PBE0@PBE predicts that Cd₂ZnF₆ in P-3m1, No. 164 has a calculated minimum direct band gap of 6.525 eV. GW (G₀W₀@PBE) predicts that KMgAs in P6₃mc, No. 186 has a calculated minimum direct band gap of 0.990 eV. PBEsol+D3 predicts that AlBN₂ in P-4m2, No. 115 ((100) biaxial strain, ε_∥ = +2%, ε_⊥ = 0) has a calculated minimum direct band gap of 2.842 eV. LDA gives In₃GaTe₄ in P3m1, No. 156 (-1% equibiaxial strain in (0001)) a calculated minimum direct band gap of 0.351 eV. HSE06 gives Cd₅Se₂Te₃ in I-4m2, No. 119 ([110]–[001] shear strain: +1.2%) a calculated minimum direct band gap of 1.420 eV. HSE06@PBE predicts that Zn₃SO₂ in Cmc2₁, No. 36 (+1.5% equibiaxial strain in (001)) has a calculated minimum direct band gap of 2.594 eV. HSE06@PBE gives In₂GaAlAs₄ in Cm, No. 8 a calculated minimum direct band gap of 0.898 eV. r2SCAN+rVV10 predicts that La2Ag2Ti3O10 in I4/mmm has a calculated minimum direct band gap of 2.280 eV. HSE06@PBE gives TlAlH₄ in I-4m2, No. 119 a calculated minimum direct band gap of 4.443 eV. PBE predicts that chalcopyrite magnesium silicon phosphide in I-42d, No. 122 (+3% equibiaxial strain in (001)) has a calculated minimum direct band gap of 1.139 eV. Experimentally, unstrained MgSiP2 (chalcopyrite, I-42d) has a band gap of 2.03 eV. PBE0@PBE gives GaAl₂N₃ in Cmc2₁, No. 36 a calculated minimum direct band gap of 5.420 eV. Experimentally, GaAl2N3 (alloy, P63mc) has a band gap of 4.87 eV (film, optical transmittance and reflectance). HSE06 predicts that CaVAsO₆ in Cm, No. 8 (-0.5% equibiaxial strain in (001)) has a calculated minimum direct band gap of 3.925 eV. PBE gives HfZrO₄ (HZO) in C2/m, No. 12 (+1% equibiaxial strain in (010)) a calculated minimum direct band gap of 3.581 eV. HSEsol gives LaYAl₂O₆ in P4/mmm, No. 123 a calculated minimum direct band gap of 4.964 eV. PBE0@PBE predicts that vacancy-ordered double perovskite caesium hafnium iodide ((110) biaxial strain, ε_∥ = +3%, ε_⊥ = 0) has a calculated minimum direct band gap of 4.028 eV. PBE predicts that SnGe₂Te₃ in Cm, No. 8 has a calculated minimum direct band gap of 0.508 eV. PBE predicts that an ultrathin sheet of Pt₄S₅Te₂Se has a calculated minimum direct band gap of 1.015 eV. PBE predicts that Y2Se2Te in I-4m2 (at 6 GPa) has a calculated minimum direct band gap of 0.380 eV. GW (G₀W₀@PBEsol) predicts that ScGaN₂ in R-3m, No. 166 has a calculated minimum direct band gap of 4.069 eV. HSE06@PBE gives InGa₅P₅As in P3m1, No. 156 (uniaxial strain ∥ [0001]: -1%) a calculated minimum direct band gap of 1.564 eV. HSE06@PBE predicts that MgCd₅Se₃Te₃ in P3m1, No. 156 has a calculated minimum direct band gap of 1.043 eV. LAK predicts that Ga₂NP in Cm, No. 8 has a calculated minimum direct band gap of 0.485 eV. HSE06 gives K₂CuBiBr₆ in Fm-3m, No. 225 (cell parameters taken from K₂CuBiI₆) a calculated minimum direct band gap of 2.689 eV. HSE06@PBE predicts that Ge₄S₂SeTe in Cm, No. 8 has a calculated minimum direct band gap of 0.625 eV.